Calculated properties

formula & space group & case & experiment & functional & result \\
\hline
trigonal NiCoRuSi6 & No. 156 & under biaxial strain of +3% in the (0001) plane & - & DFT-r2SCAN & DOS within ~0.2 eV of EF 0.351 states/eV per atom \\
orthorhombic Zr2LaNaO6 & No. 38 & using the NaLaTi2O6 cell parameters & - & DFT-PBEsol & mean distance to the closest neighbouring atom 2.044 angstrom; average distance from the Zr site to its 6 nearest neighbors 1.977 angstrom \\
tetragonal MnBaSb2 & No. 139 & - & ordered moment = 3.95 μB (for Mn, at 4 K, by neutron diffraction, on a single crystal) & DFT-PBEsol & largest atomic spin magnetic moment 3.620 μB \\
cubic NaKO & No. 216 & under 20 GPa & - & DFT-PBE & cell length a 5.516 angstrom; volumetric mass density 3.090 g/cm3; mean distance to the closest neighbouring atom 2.389 angstrom; minimum first-shell distance around Na 2.389 angstrom; maximum first-shell Na–neighbour separation r_max 2.389 angstrom; volume change -26.26 % \\
beta-NaFeO2-type magnesium silicon nitride & - & under biaxial strain of +2% in the (010) plane & MgSiN2 (Pna21): smallest direct gap = 6.35 eV (film, optical transmittance) & HSE06+D4 & calculated direct band gap 5.644 eV \\
monoclinic Fe7Mn & No. 10 & - & - & PET-OMat-S (machine-learned potential) & minimum optical phonon frequency ω_min at the Γ point (imaginary modes negative) 106.0 cm⁻¹ \\
orthorhombic MoTaTi2Si4 & No. 25 & under biaxial strain of -0.75% in the (001) plane & - & PET-OMAD-S (machine-learned potential) & mean atomic volume 14.6 Å3/atom \\
monoclinic silica & No. 5 & - & SiO2 (P3221): volume = 12.56 Å³/atom (diffraction) & BKS (force field) & mean atomic volume 17.6 Å3/atom \\